Calculated properties

## trigonal CaMg2Sb2 in P-3m1, no. 164
GGA-PBEsol results
single-crystal elastic constant C33: 69.13 GPa
single-crystal elastic constant C44: 29.63 GPa
isotropic Poisson ratio (VRH): 0.235
longitudinal wave velocity of the polycrystalline aggregate: 4.476 km/s
vt (polycrystal): 2.633 km/s
θD^el: 286.6 K
expt.: longitudinal speed of sound 4.33 km/s (polycrystal), transverse speed of sound 2.716 km/s (polycrystal)

## tetragonal AgPd5Si in P4/mmm, no. 123
HSE06 hybrid DFT results
single-crystal elastic constant C33: 209.3 GPa
single-crystal elastic constant C44: 42.76 GPa
isotropic Poisson ratio (VRH): 0.362
longitudinal wave velocity of the polycrystalline aggregate: 4.593 km/s
vt (polycrystal): 2.134 km/s
θD^el: 287.4 K